Calculated properties

Yb5Si3(10-11) (P63/mcm), t_film = 9.5 Å; HSE; theoretical band gap 0.00 eV
ZnCu2CaBa2O6(101) (P4/mmm), t_film = 7.3 Å; HSE; theoretical band gap 0.00 eV
Pb2HgMgAs4 (C2); GGA-PBEsol; theoretical band gap 0.00 eV
Co2PdIrSi2 (P4mm); HSE; theoretical band gap 0.00 eV
Nb2VSi2 (P4/mbm), (100) surface, 13.0 Å film; r²SCAN; theoretical band gap 0.00 eV
Ti3S (Cmcm), (110) surface, 9.4 Å film; HSE; theoretical band gap 0.00 eV [expt.: bulk Ti3S (phase not stated): band gap = 0 eV (metallic, no gap)]
Hg2Yb, (11-20) film, about 10 Å thick, with gold in place of the outermost mercury; GGA-PBEsol; theoretical band gap 0.00 eV
Sn6Ru4Ce(001) (I-42m), t_film = 14.6 Å; HSE; theoretical band gap 0.00 eV
L21 SnPd2Tm(110), t_film = 4.7 Å; r²SCAN (remark: doubtful: the cell isn't fully relaxed); theoretical band gap 0.00 eV [expt.: bulk SnPd2Tm (D0_3 (BiF3 type), Fm-3m): band gap = 0 eV (a metal, no gap)]
Mo8W2Ta (C2/m); HSE12s; theoretical band gap 0.00 eV
Bi2Sr2O2S3(010) (C2/m), t_film = 4.0 Å; r²SCAN; theoretical band gap 3.06 eV
lacunar spinel GaV4Se8 (F-43m); HSE (remark: doubtful); theoretical band gap 0.46 eV [expt.: band gap = 0.17 eV (cubic lacunar spinel, single crystal, 300 K, infrared reflectivity)]
Pd3NiSr4Se8 (C2/m); evGW0@r²SCAN; theoretical band gap 0.72 eV
NiLaSrO4 (I4mm); GGA-PBEsol; theoretical band gap 0.00 eV
CoSnGe (F-43m); LDA; theoretical band gap 0.00 eV
Pb4S2SeTe (R-3m); AM05; theoretical band gap 0.53 eV